DFT results

Within MACE-MPA-0 (machine-learned potential), tetragonal Li2PbTa2O7 (I4/mmm) is found to have a frequency of the lowest Γ-point optical mode (negative values denote imaginary frequencies) of -66.41 cm-1. AgAlGe (F-43m) was studied in r2SCAN, where its frequency of the lowest Γ-point optical mode (negative values denote imaginary frequencies) equals 105.0 cm-1. Within MACE-MPA-0 (machine-learned potential), CrTiHfN3 (P3m1) is found to have a frequency of the lowest Γ-point optical mode (negative values denote imaginary frequencies) of 96.16 cm-1. A 2D slab of molybdenum disulphide (MoS2) (in-plane strain: -1.6%, biaxial) was studied in PBEsol, where its frequency of the lowest Γ-point optical mode (negative values denote imaginary frequencies) equals 288.8 cm-1. Within PBE+D3, tetragonal La2Cu2Ag (P4/mbm) is found to have a frequency of the lowest Γ-point optical mode (negative values denote imaginary frequencies) of 35.63 cm-1. Within PET-OMat-S (machine-learned potential), a 2D slab of vanadium disulfide (VS2) (with the lattice vectors of TaS2) is found to have a frequency of the lowest Γ-point optical mode (negative values denote imaginary frequencies) of 183.3 cm-1. Within PBEsol, hexagonal potassium antimonide is found to have a frequency of the lowest Γ-point optical mode (negative values denote imaginary frequencies) of 36.88 cm-1. Within PBE, rhombohedral CuSbOS (R3m) (P = 8 GPa) is found to have a frequency of the lowest Γ-point optical mode (negative values denote imaginary frequencies) of 71.98 cm-1, a ⟨ε∞⟩ of 11.51 and a mean long-wavelength refractive index of 3.393. As measured, unstrained KF (Fm-3m) has an electronic permittivity of 1.85. As measured, unstrained KF (cubic, Fm-3m) has a refractive index of 1.35 (at 589 nm). cubic potassium fluoride (KF) (Fm-3m) (uniaxial strain ε = -2% along [001]) was studied in PBEsol, where its frequency of the lowest Γ-point optical mode (negative values denote imaginary frequencies) equals 175.7 cm-1, its ⟨ε∞⟩ equals 2.028, its mean long-wavelength refractive index equals 1.424 and its signed birefringence (nε − nω) equals 0.000. Within PBEsol, tetragonal lanthanum copper oxysulfide (LaCuOS) (P4/nmm) (ε_biax = +1% in the (001) plane) is found to have a frequency of the lowest Γ-point optical mode (negative values denote imaginary frequencies) of 68.61 cm-1, a ⟨ε∞⟩ of 7.657 and a mean long-wavelength refractive index of 2.767. Within PBE, Hf3InN4 (Pm-3m) is found to have a frequency of the lowest Γ-point optical mode (negative values denote imaginary frequencies) of 118.5 cm-1. Within MACE-MPA-0 (machine-learned potential), tetragonal LiFe2ZnAs2 (P4mm) (uniaxial strain ε = +1% along [001]) is found to have a frequency of the lowest Γ-point optical mode (negative values denote imaginary frequencies) of 100.0 cm-1. Within r2SCAN, orthorhombic titanium monosilicide (TiSi) (Cmmm) is found to have a frequency of the lowest Γ-point optical mode (negative values denote imaginary frequencies) of 146.6 cm-1. Within GFN1-xTB (tight binding), rhombohedral InGaPAs (R3m) (uniaxial ε_[0001] = +1.5%, ε⊥ = 0) is found to have a frequency of the lowest Γ-point optical mode (negative values denote imaginary frequencies) of 38.75 cm-1. Within LDA, rhombohedral PbSnI4 (R-3m) is found to have a frequency of the lowest Γ-point optical mode (negative values denote imaginary frequencies) of 20.02 cm-1. hexagonal InBN2 (P-6m2) was studied in rev-vdW-DF2, where its frequency of the lowest Γ-point optical mode (negative values denote imaginary frequencies) equals -515.3 cm-1. trigonal AlBN2 (P3m1) (ε_biax = -3% in the (0001) plane) was studied in PBEsol, where its frequency of the lowest Γ-point optical mode (negative values denote imaginary frequencies) equals 297.2 cm-1 and its ⟨ε∞⟩ equals 4.976. fluorite-type Al2Au was studied in PBEsol, where its frequency of the lowest Γ-point optical mode (negative values denote imaginary frequencies) equals 230.3 cm-1. orthorhombic NiCoF2Cl2 (Cmmm) was studied in MACE-MPA-0 (machine-learned potential), where its frequency of the lowest Γ-point optical mode (negative values denote imaginary frequencies) equals 112.6 cm-1. Within PBE, hcp gold (+5.4% shear, axes [1-100] and [0001]) is found to have a frequency of the lowest Γ-point optical mode (negative values denote imaginary frequencies) of 30.40 cm-1. Within PBE, tetragonal PbZrO2Se (P4/mmm) is found to have a frequency of the lowest Γ-point optical mode (negative values denote imaginary frequencies) of -124.5 cm-1. tetragonal RbBr2I (P4/mmm) was studied in PBEsol, where its frequency of the lowest Γ-point optical mode (negative values denote imaginary frequencies) equals -31.00 cm-1. Within PET-OMAD-S (machine-learned potential), 3R-silver indium oxide (ε_biax = -2.4% in the (10-10) plane) is found to have a frequency of the lowest Γ-point optical mode (negative values denote imaginary frequencies) of 79.77 cm-1. Experiment gives ScN (Fm-3m) an electronic permittivity of 8.3 (film, spectroscopic ellipsometry). Experiment gives unstrained ScN (Fm-3m) a refractive index of 2.46. hexagonal scandium nitride (ScN) (P63mc) (with the lattice vectors of GaN) was studied in PBE, where its frequency of the lowest Γ-point optical mode (negative values denote imaginary frequencies) equals 128.4 cm-1, its ⟨ε∞⟩ equals 6.744, its mean long-wavelength refractive index equals 2.597 and its signed birefringence (nε − nω) equals 0.054. Within PET-MAD-S 1.6 (machine-learned potential), tetragonal AlZn (P4/mmm) is found to have a frequency of the lowest Γ-point optical mode (negative values denote imaginary frequencies) of 174.9 cm-1. Within SevenNet-l3i5 (machine-learned potential), rhombohedral Ru4SiGe3 (R3) is found to have a frequency of the lowest Γ-point optical mode (negative values denote imaginary frequencies) of 93.10 cm-1. Within PBEsol, tetragonal CSi3 (P-4m2) is found to have a frequency of the lowest Γ-point optical mode (negative values denote imaginary frequencies) of 178.8 cm-1. monoclinic AlInN2 (Cm) (+1.5% biaxial strain in (001), no Poisson relaxation) was studied in r2SCAN, where its frequency of the lowest Γ-point optical mode (negative values denote imaginary frequencies) equals 99.76 cm-1, its ⟨ε∞⟩ equals 5.683 and its mean long-wavelength refractive index equals 2.384. Within PET-OMat-S (machine-learned potential), InGa4As2Sb3 (R3m) is found to have a frequency of the lowest Γ-point optical mode (negative values denote imaginary frequencies) of 31.49 cm-1. theta-TaN (P-6m2) (+0.5% biaxial strain in the (0001) plane) was studied in CHGNet 0.3.0 (machine-learned potential), where its frequency of the lowest Γ-point optical mode (negative values denote imaginary frequencies) equals 370.3 cm-1. monoclinic SnGe3Si2N8 (Pm) was studied in MACE-MPA-0 (machine-learned potential), where its frequency of the lowest Γ-point optical mode (negative values denote imaginary frequencies) equals 82.31 cm-1. Within MACE-MPA-0 (machine-learned potential), trigonal In2ZnSnO4 (P-3m1) (remark: doubtful: it relaxed to a cell whose proportions differ from the given one's by over 8%) is found to have a frequency of the lowest Γ-point optical mode (negative values denote imaginary frequencies) of 11.57 cm-1.